Calculated properties

| Formula | Space group | Functional | Remark | Result | experiment |
|---|---|---|---|---|---|
| In2SnSe4 | P-3m1 | DFT (r2SCAN) | - | calculated density 5.19 g/cm^3; E_compound − E_competing phases 55 meV per atom; cohesive energy 3.16 eV atom⁻¹ | - |
| Sb2 Se2 Te1 | R3m | hybrid DFT (HSE06) | - | calculated E_g^dir 0.64 eV | - |
| Pb2O3 | P21/c | hybrid DFT (HSE06) | - | average volume per atom 15.6 Å³/atom | volume = 15.28 Å³/atom (diffraction) |
| molybdenum trioxide | P6₃/mcm | r2SCAN+U | without LO-TO splitting | highest optical phonon frequency at Γ 1019 cm-1 | MoO3 (α, orthorhombic, Pnma): highest zone-centre phonon = 995 cm⁻¹ (powder, Raman-active modes only, Raman scattering) |